Simulation summary

monoclinic N2S3Cl2 (chlorothiodithiazyl chloride) (P21), freestanding sheet, 2 layers
functional: r2SCAN+D4
remark: doubtful
IP: 6.0 eV

GaAlS3, neutral sulfur vacancy (V_S) (next to 3 Al and 1 Ga) in a sheet, 20-atom cell
functional: LDA
remark: doubtful
IP: 6.2 eV

orthorhombic KLiO(001) surface (Cmce), 9.6 Å film
functional: HSEsol
IP: 4.9 eV

Ba2HfS2Se2 (I4/mmm), (001) surface, 16.2 Å film
functional: TASK
IP: 4.8 eV

orthorhombic K2S3 (dipotassium trisulfide) (Cmc21), (100) slab, 3.6 Å film
functional: LDA
IP: 4.6 eV

tetragonal CdS (cadmium(II) sulfide) (P42/mnm), (101) slab, 10.7 Å film
functional: HISS
IP: 6.9 eV
lab value: CdS (P63mc): ionisation energy 7.26 eV (photoemission)

Hf3TiSe8, sheet
functional: WC
IP: 5.6 eV

AgCuIn2S4 (I-42m), (100) surface, 11.3 Å film
functional: vdW-DF3-opt2
IP: 6.0 eV